Computed values

Calculations on Al₂O₇Si₂ (010) in P2₁/c, monoclinic (9.3 Å slab) with HSE06 hybrid DFT yield a calculated band gap of 5.92 eV. Calculations on rubidium nickel tribromide (112̄0) in P6₃/mmc, hexagonal (14.5 Å slab) with HSE06 hybrid DFT (remark: not the ground state) yield a calculated band gap of 3.18 eV. With DFT (PBEsol), we obtain for Mg₅Se₄Te (100) in I4̄m2, tetragonal (4.3 Å slab) a calculated band gap of 2.35 eV. Calculations on O₆Ru₂Sr (112̄0) in P3̄1m, trigonal (10.5 Å slab) with HSE06 hybrid DFT (remark: doubtful: the k-points may have missed a band edge, or a crossing of bands) yield a calculated band gap of 0.21 eV. Measurements on bulk O6Ru2Sr (P-31m) find a band gap of 0.4 eV (single crystal, 10 K, Ru L3 RIXS). With r2SCAN meta-GGA, we obtain for Hf4NO in P21/c a calculated band gap of 0.00 eV. With HSEsol+SOC, we obtain for CaLaIrZn in C2 a calculated band gap of 0.00 eV. With HSE06 hybrid DFT, we obtain for Al₃Cu₂Rh (110) in P4/mmm, tetragonal (10.7 Å slab) a calculated band gap of 0.00 eV. Calculations on Gd2S3-type yttrium(III) oxide (001) (6.4 Å slab) with HSEsol yield a calculated band gap of 4.92 eV. In experiments on bulk Y2O3 (cubic, Ia-3), the band gap is 5.6 eV. Calculations on Au₄LaMg₂Zn (112̄0) in R3̄m, rhombohedral (4.5 Å slab) with HSE06 hybrid DFT yield a calculated band gap of 0.00 eV. With r2SCAN meta-GGA, we obtain for L10 PtV (110) (9.4 Å slab) a calculated band gap of 0.00 eV. Calculations on CSc₄Se₃ in I4/mmm, tetragonal with BEEF-vdW yield a calculated band gap of 0.00 eV. Calculations on AgCuNi₂Ti₈ in I4/mmm, tetragonal with r2SCAN meta-GGA yield a calculated band gap of 0.00 eV. Calculations on PdAu12In6 in R-3 with v2-sregTM yield a calculated band gap of 0.00 eV. With HSEsol, we obtain for AgCl₃Mg (101̄0) in P3̄1m, trigonal (22.7 Å slab) a calculated band gap of 4.44 eV. With MS1, we obtain for tantalum diarsenide (110) in I4/mmm, tetragonal (9.6 Å slab) a calculated band gap of 0.00 eV. With rVV10, we obtain for an atomically thin sheet of Cl₂Lu₂Pb in R3̄m, rhombohedral (number of layers: 3) a calculated band gap of 0.00 eV.